crystal & symmetry & system & experiment & functional & result \\
\hline
SnSrNa2I6 & R3 & - & - & HSE06 & lattice constant a 8.127 Å; lattice constant c 22.03 Å \\
Ir4InSe8 & F-43m & - & - & r2SCAN & lattice constant a 10.63 Å; density 8.378 g/cm³; mean distance to the nearest neighbour 2.504 Å; shortest distance between two atoms 2.475 Å \\
Al2Ni9Mo & P4/mmm & - & - & r2SCAN & lattice constant a 3.556 Å; lattice constant c 10.58 Å \\
CuNi2IrSc4 & R-3m & iron replacing nickel, doped with 12.5% iron & - & r2SCAN & lattice constant a 4.500 Å; lattice constant c 22.14 Å; mean distance from the doped site to its 14 nearest neighbours 2.918 Å; change in volume per atom -0.289 % \\
Ga4In3As7 & R3 & - & - & r2SCAN & lattice constant a 10.95 Å; lattice constant c 10.14 Å \\
CuAu-ordered copper aluminium disulphide & - & oxygen replacing sulfur, substituted fraction x = 1/32 & - & HSE06 & lattice constant a 3.697 Å; lattice constant c 5.428 Å; mean distance from the doped site to its 4 nearest neighbours 2.428 Å; change in volume per atom -0.354 % \\
ZnAg3Y4 & P4/mmm & - & - & r2SCAN & lattice constant a 3.602 Å; lattice constant c 14.49 Å \\
In3P2As & Pm & antimony replacing phosphorus (site 3 of 4), doped with 25% antimony & - & r2SCAN & lattice constant a 7.448 Å; lattice constant b 4.298 Å; lattice constant c 10.55 Å; mean distance from the doped site to its 4 nearest neighbours 2.762 Å; change in volume per atom 5.669 % \\
Sn3AlAu4Sr2 & P-4m2 & barium replacing strontium, substituted fraction x = 1/6 & - & PBEsol & lattice constant a 4.586 Å; lattice constant c 11.26 Å; mean distance from the doped site to its 16 nearest neighbours 3.590 Å; change in volume per atom 0.837 % \\
hexagonal perovskite Nb4Ba5O15 & - & tellurium replacing niobium (6-fold site), substituted fraction x = 1/4 & - & HSE06 & lattice constant a 5.829 Å; lattice constant c 11.85 Å; mean distance from the doped site to its 6 nearest neighbours 2.056 Å; change in volume per atom 1.614 % \\
CoBaS2O8 & C2/m & - & - & r2SCAN & lattice constant a 8.176 Å; lattice constant b 5.235 Å; lattice constant c 7.818 Å \\
Au3Pt2Y3 & P31m & lutetium replacing yttrium, substituted fraction x = 1/9 & - & PBEsol & lattice constant a 7.239 Å; lattice constant c 3.639 Å; mean distance from the doped site to its 10 nearest neighbours 3.006 Å; change in volume per atom -0.525 % \\
caesium silver indium chloride (Cs2AgInCl6) & I4/mmm & - & - & r2SCAN & lattice constant a 7.437 Å; lattice constant c 10.51 Å \\
gallium monosulfide (GaS) & R-3m & - & a = 3.605, c = 23.45 Å (3-layer polytype, powder X-ray diffraction) & r2SCAN+rVV10 & lattice constant a 3.589 Å; lattice constant c 23.26 Å \\
Sc4InAlN6 & Pmm2 & C substituting for N (site 1 of 6), 1 in 24 & - & HSE06 & lattice constant a 3.159 Å; lattice constant b 4.502 Å; lattice constant c 9.376 Å; mean distance from the doped site to its 6 nearest neighbours 2.222 Å; change in volume per atom 0.661 % \\
Ni2CuAl5 & R3m & - & - & r2SCAN & lattice constant a 2.773 Å; lattice constant c 48.99 Å \\
purple plague (gold dialuminide) & - & molybdenum replacing gold, doped with 6.25% molybdenum & - & r2SCAN & lattice constant a 6.016 Å; mean distance from the doped site to its 8 nearest neighbours 2.577 Å; change in volume per atom 0.560 % \\
MoTa2HfC4 & I-4m2 & - & - & r2SCAN & lattice constant a 4.481 Å; lattice constant c 8.940 Å \\
rock-salt hafnium(IV) carbide & Fm-3m & gadolinium replacing hafnium, substituted fraction x = 1/16 & - & PBEsol & lattice constant a 4.631 Å; mean distance from the doped site to its 6 nearest neighbours 2.383 Å; change in volume per atom 1.591 % \\
ordered PtSe1.4Te0.6 & Cm & - & - & r2SCAN+D3(BJ) & lattice constant a 12.24 Å; lattice constant b 3.836 Å; lattice constant c 14.25 Å; density 9.683 g/cm³; mean distance to the nearest neighbour 2.555 Å; β of the conventional cell 101.6 ° \\
In3Sc4YN8 & Pm & - & - & r2SCAN & lattice constant a 5.655 Å; lattice constant b 3.269 Å; lattice constant c 10.77 Å \\
Si2CN4 & Pc & - & - & HSE06 & lattice constant a 7.359 Å; lattice constant b 5.481 Å; lattice constant c 4.854 Å \\
Pt2HfScLa & F222 & - & - & r2SCAN & lattice constant a 6.460 Å; lattice constant b 6.463 Å; lattice constant c 10.97 Å; density 10.91 g/cm³; mean distance to the nearest neighbour 2.839 Å; mean distance from Hf to its 4 nearest neighbours 2.684 Å \\
SnZnCu2Se2Te2 & Fmm2 & magnesium replacing copper, substituted fraction x = 1/8 & - & r2SCAN & lattice constant a 8.445 Å; lattice constant b 8.450 Å; lattice constant c 11.86 Å; mean distance from the doped site to its 4 nearest neighbours 2.673 Å; change in volume per atom 2.416 % \\